{"compound": "HfCuGe2", "space_group": "P4/nmm", "measured": "band gap 0 eV (a metal, no gap)", "method": "GAM", "computed band gap [eV]": 0.0}
{"compound": "Mg2Rh6C", "space_group": "Fm-3m", "method": "HLE17", "DOS near EF (about ±0.2 eV) [states/eV per atom]": 0.836}
{"compound": "NbPd4(100)", "space_group": "I4/m", "system": "12.5 Å slab", "method": "DFT-PBEsol", "DOS near EF (about ±0.2 eV) [states/eV per atom]": 0.663}
{"compound": "LaCoIr", "space_group": "Imma", "method": "MACE-MPA-0 (machine-learned potential)", "formation energy from the elements [eV per atom]": -0.4}
{"compound": "Ta3WMo", "space_group": "C2/m", "method": "DFT-PBEsol", "bulk modulus [GPa]": 242}
{"compound": "CuBC4N4", "space_group": "P-43m", "method": "GW (G0W0@r2SCAN)", "optical transition energy (median) [eV]": 9.538}
{"compound": "Mg3Cd2Zn3Se8", "space_group": "Pm", "system": "Ga substituting for Zn (site 2 of 3), 1 in 6", "method": "r2SCAN+D3(BJ)-ATM", "remark": "doubtful: the moment doesn't fit the electron count, so bands are partly filled on this k-mesh", "computed widest gap in the density of states around EF [eV]": 1.143, "computed HOMO-LUMO gap [eV]": 0.000}
{"compound": "manganese monogermanide(10-11)", "space_group": "P6/mmm", "system": "10.8 Å slab", "measured": "bulk MnGe (P213): band gap 0 eV (a metal, no gap)", "method": "DFT-PBEsol", "computed band gap [eV]": 0.0}